| Compound | Space group | System | Functional | Result | experiment |
|---|---|---|---|---|---|
| Tc2Ge | I4/mmm | - | r2SCAN | density 10.68 g/cm³; cohesive energy 5.58 eV/atom; states at Fermi level 0.503 per eV per atom | - |
| Cu₂CoO₅B | P2₁/c, no. 14 | - | r2SCAN+U with the gap of HSE06, with independent particles | film's extinction coefficient k at 365 nm 0.02; film's refractive index n at 365 nm 2.60 | - |
| B₂O₃ | Pbcn, no. 60 | - | r2SCAN | volume 7.5 Å³/atom | B2O3 (P3121): volume = 9.05 Å³/atom (diffraction) |
| Hf4CdGaC2 | P-6m2 | - | PBEsol | magnetic moment 0.00 μB/atom | - |
| Ti₃B₂N₂ | R-3m, no. 166 | - | isotropic Eliashberg theory in r2SCAN | superconducting temperature by isotropic Eliashberg theory 2.5 K | - |
| zinc gallium tantalum nitride Zn₂GaTaN₄ | I-4, no. 82 | - | r2SCAN | magnetic moment 0.00 μB/atom | - |
| Ta3In5Pb2Bi5 | P4/nmm | - | r2SCAN | magnetic moment 0.00 μB/atom | - |
| Rb6PtGe2S8 | P-1 | - | HSE06 | theoretical band gap 3.34 eV | - |
| barium tantalum oxide Ba₃Ta₄O₁₂ | Im-3m, no. 229 | - | r2SCAN | density 8.33 g/cm³; energy above competing phases 26 meV/atom; cohesive energy 7.00 eV/atom; states at Fermi level 0.18 per eV per atom | - |
| Al₂GeTe | I-42d, no. 122 | temperature: 300 | HSE06 | lattice thermal conductivity in its best direction at 300 K by the Boltzmann equation in HSE06 22.72 W/(m K); mean lattice thermal conductivity with one isotope of each element at 300 K by the Boltzmann equation in HSE06 23.54 W/(m K); share of the heat-carrying phonons' scattering that is by four-phonon collisions at 300 K by the Boltzmann equation in HSE06 8.5 %; free path beyond which half of the heat is carried at 300 K by the Boltzmann equation in HSE06 339.7 nm; lattice thermal conductivity along a at 300 K by the Boltzmann equation in HSE06 22.72 W/(m K); lattice thermal conductivity along b at 300 K by the Boltzmann equation in HSE06 22.72 W/(m K) | - |
| hafnium platinum antimonide HfPtSb | F-43m, no. 216 | - | r2SCAN+rVV10 | theoretical band gap 0.00 eV | - |
| Pb2SnGeTe4 | Cm | - | HSE06 | volume 32.6 Å³/atom | - |